DFT results

Sc2Ni2Sn (P4/mbm, No. 127) by PET-OMAD-S (machine-learned potential) → atomic volume 16.4 Å3/atom; vs expt.: volume 17.00 Å³/atom (diffraction)
ordered Mg0.2Zn0.8O (Cm, No. 8) by r2SCAN → atomic volume 11.8 Å3/atom
rhombohedral GeSe (R3m) by MACE-MPA-0 (machine-learned potential) → atomic volume 23.5 Å3/atom; vs expt.: GeSe (Pnma): volume 22.57 Å³/atom (diffraction)
Pb6S3Se2Te (P4/mmm, No. 123), at 0.5 GPa by TPSS → atomic volume 28.8 Å3/atom
KFeCr2O8 (C2/m) by SevenNet-l3i5 (machine-learned potential) → atomic volume 16.3 Å3/atom
La2Se3 (R-3m, No. 166) by PBE+D3(BJ) → atomic volume 31.9 Å3/atom
BaCoAlF7 (C2/c, No. 15) by PBE+U → atomic volume 13.8 Å3/atom
wurtzite InN (P63mc), -0.75% biaxial strain in the (11-20) plane by PW91 → atomic volume 15.9 Å3/atom; vs expt.: unstrained InN (P63mc): volume 15.39 Å³/atom (diffraction)
WMoO6 (Pmm2), +1% biaxial strain in the (010) plane by PET-OMat-S (machine-learned potential) → atomic volume 14.6 Å3/atom
ordered CuS0.5Se0.5 (P-6m2, No. 187), at 6 GPa by MACE-MPA-0 (machine-learned potential) → atomic volume 17.6 Å3/atom
wurtzite CdTe, at 2 GPa by PET-OMat-S (machine-learned potential) → atomic volume 34.6 Å3/atom; vs expt.: CdTe (F-43m) at ambient pressure: volume 34.01 Å³/atom (diffraction)
RuTiCN (P3m1, No. 156) by PBEsol → atomic volume 9.7 Å3/atom
ZnTiO3 (Imma, No. 74) by CHGNet 0.3.0 (machine-learned potential) → atomic volume 10.5 Å3/atom
rock-salt PbSe (Fm-3m), -3% uniaxial strain along [111] by PET-OMAD-S (machine-learned potential) → atomic volume 28.3 Å3/atom; vs expt.: unstrained PbSe (Fm-3m): volume 28.67 Å³/atom (298 K, diffraction)
Al2Sc2InGa2N7 (Imm2, No. 44) by PBEsol → atomic volume 10.2 Å3/atom
NbZr2SiO8 (I-4, No. 82) by PBEsol → atomic volume 10.5 Å3/atom
ordered SrZr0.5Ti0.5O3 (Pmm2, No. 25) by MACE-MPA-0 (machine-learned potential) → atomic volume 13.8 Å3/atom
orthorhombic PtSi by PBE → atomic volume 15.4 Å3/atom; vs expt.: volume 14.79 Å³/atom (diffraction)
LiAuSb (P-43m) by PET-OMAD-S (machine-learned potential) → atomic volume 21.6 Å3/atom
C49 TiSi2 (Cmcm, No. 63) by PBE → atomic volume 14.3 Å3/atom; vs expt.: TiSi2 (Fddd): volume 14.14 Å³/atom (diffraction)
Si11GeN16 (P1), -1% uniaxial strain along [001] by SevenNet-l3i5+D3(BJ) (machine-learned potential) → atomic volume 10.6 Å3/atom
V6O7F5 (Amm2, No. 38), Amm2 order with 62% unlike pairs by PBEsol → atomic volume 10.5 Å3/atom
ZrPtSe4 (C2/m) by rev-vdW-DF2 → atomic volume 23.5 Å3/atom
MnFe2Co (Pmmm, No. 47) by MEAM (force field) → atomic volume 11.6 Å3/atom